{"compound": "In7Sn2", "space_group": "P-31m", "system": "(11-20) in-plane biaxial strain of +1.6%, no out-of-plane cell relaxation", "method": "GGA-PBEsol", "remark": "without LO-TO splitting", "ω_max(Γ) [cm-1]": 95}
{"compound": "BiGaF6", "space_group": "R-3", "system": "biaxially strained by +0.5% in the (11-20) plane", "method": "HSE", "remark": "without LO-TO splitting", "ω_max(Γ) [cm-1]": 604}
{"compound": "Ag2HgGeTe4", "space_group": "I-4", "system": "+1.5% biaxial strain in the (001) plane", "method": "r²SCAN", "remark": "without LO-TO splitting", "ω_max(Γ) [cm-1]": 206}
{"compound": "beta-Ge3N4", "method": "r²SCAN", "remark": "without LO-TO splitting", "ω_max(Γ) [cm-1]": 914, "observed": "Ge3N4 (Fd-3m): highest zone-centre phonon = 854 cm⁻¹ (polycrystal, Raman)"}
{"compound": "KTl2TaO4", "space_group": "Cm", "system": "biaxially strained by -1% in the (001) plane", "method": "r²SCAN", "remark": "without LO-TO splitting", "ω_max(Γ) [cm-1]": 850}
{"compound": "Zr2TaNbGe2", "space_group": "P-4m2", "method": "GGA-PBEsol", "remark": "without LO-TO splitting", "ω_max(Γ) [cm-1]": 269}
{"compound": "YPd2Al3", "space_group": "P6/mmm", "system": "biaxially strained by +1.5% in the (10-10) plane", "method": "GGA-PBEsol", "remark": "without LO-TO splitting", "ω_max(Γ) [cm-1]": 455}
{"compound": "Pb3SnS4", "space_group": "R-3m", "system": "at 6 GPa", "method": "r²SCAN", "remark": "without LO-TO splitting", "ω_max(Γ) [cm-1]": 260}
{"compound": "MgVCl6", "space_group": "R-3", "system": "fixed MgCrCl6 cell", "method": "GGA-PBEsol", "remark": "without LO-TO splitting", "ω_max(Γ) [cm-1]": 339}
{"compound": "Lu2ScBiO6", "space_group": "R3", "method": "GGA-PBEsol", "remark": "without LO-TO splitting", "ω_max(Γ) [cm-1]": 599}
{"compound": "trigonal BaSi2", "space_group": "P-3m1", "system": "+5.4% shear, axes [0001] and [1-100]", "method": "GGA-PBEsol", "remark": "without LO-TO splitting", "ω_max(Γ) [cm-1]": 425, "observed": "BaSi2 (orthorhombic, Pnma): highest zone-centre phonon = 486 cm⁻¹ (film, Raman microscopy)"}
{"compound": "AgF", "space_group": "P63/mmc", "system": "biaxially strained by -2.4% in the (0001) plane", "method": "GGA-PBEsol", "remark": "without LO-TO splitting", "ω_max(Γ) [cm-1]": 339}
{"compound": "Sc2Se", "space_group": "I4/mmm", "method": "PET-OMAD-S (machine-learned potential)", "remark": "without LO-TO splitting", "ω_max(Γ) [cm-1]": 300}
{"compound": "Li2ZnAsS4", "space_group": "I-42m", "method": "GGA-PBEsol", "remark": "without LO-TO splitting", "ω_max(Γ) [cm-1]": 384}
{"compound": "CsRb2InBr4", "space_group": "P2/m", "system": "uniaxially strained by +2.4% along [010]", "method": "GGA-PBEsol", "remark": "without LO-TO splitting", "ω_max(Γ) [cm-1]": 101}
{"compound": "ThOsH6", "space_group": "R-3m", "system": "at 6 GPa", "method": "GGA-PBEsol", "remark": "without LO-TO splitting", "ω_max(Γ) [cm-1]": 2076}
{"compound": "SrPbCdO2Br2", "space_group": "Cm", "system": "fixed BaPbCdO2Br2 cell", "method": "r²SCAN", "remark": "without LO-TO splitting", "ω_max(Γ) [cm-1]": 494}
{"compound": "AuIn4AlTe8", "space_group": "P-42m", "method": "PET-OMAD-S (machine-learned potential)", "remark": "without LO-TO splitting", "ω_max(Γ) [cm-1]": 308}
{"compound": "Ta6RuCo", "space_group": "Pm-3", "method": "PET-OMat-S (machine-learned potential)", "remark": "without LO-TO splitting", "ω_max(Γ) [cm-1]": 260}
{"compound": "HfZrPdZn", "space_group": "P4mm", "method": "PET-OMat-S (machine-learned potential)", "remark": "without LO-TO splitting", "ω_max(Γ) [cm-1]": 170}
{"compound": "ZrRhPdAg", "space_group": "Pmmm", "method": "r²SCAN", "remark": "without LO-TO splitting", "ω_max(Γ) [cm-1]": 209}
{"compound": "RaAlInTe4", "space_group": "I222", "system": "uniaxially strained by -1.2% along [100]", "method": "GGA-PBEsol", "remark": "without LO-TO splitting", "ω_max(Γ) [cm-1]": 303}
{"compound": "K2CaH3F", "space_group": "Immm", "method": "PBEsol+D4", "remark": "without LO-TO splitting", "ω_max(Γ) [cm-1]": 1292}
{"compound": "Pb2Ti3O8", "space_group": "C2/m", "system": "biaxially strained by +0.5% in the (010) plane", "method": "GGA-PBEsol", "remark": "without LO-TO splitting", "ω_max(Γ) [cm-1]": 660}
{"compound": "Ti3C2N", "space_group": "P-3m1", "system": "+2.4% [1-100] uniaxial strain, lateral dimensions fixed", "method": "GFN1-xTB (tight binding)", "remark": "without LO-TO splitting", "ω_max(Γ) [cm-1]": 540}
{"compound": "Ta2W4Mo", "space_group": "R-3m", "method": "HSE", "remark": "without LO-TO splitting", "ω_max(Γ) [cm-1]": 248}
{"compound": "EuNiGe3", "space_group": "I4mm", "method": "SevenNet-l3i5 (machine-learned potential)", "remark": "without LO-TO splitting", "ω_max(Γ) [cm-1]": 257}
{"compound": "B2 CoGa", "system": "uniaxially strained by +2% along [001]", "method": "r²SCAN", "remark": "without LO-TO splitting", "ω_max(Γ) [cm-1]": 246}
{"compound": "Mg4IrCu", "space_group": "I422", "system": "at 2.5 GPa", "method": "HSE", "remark": "without LO-TO splitting", "ω_max(Γ) [cm-1]": 313}
{"compound": "Sc4In3GaO12", "space_group": "P-1", "method": "MACE-MPA-0 (machine-learned potential)", "remark": "without LO-TO splitting", "ω_max(Γ) [cm-1]": 627}
{"compound": "Zn8S6TeSe", "space_group": "Pm", "method": "GGA-PBEsol", "remark": "without LO-TO splitting", "ω_max(Γ) [cm-1]": 327}
{"compound": "delafossite CuInO2", "method": "PET-MAD-S 1.6 (machine-learned potential)", "remark": "without LO-TO splitting", "ω_max(Γ) [cm-1]": 660, "observed": "highest zone-centre phonon = 678 cm⁻¹ (3-layer polytype, powder, Raman)"}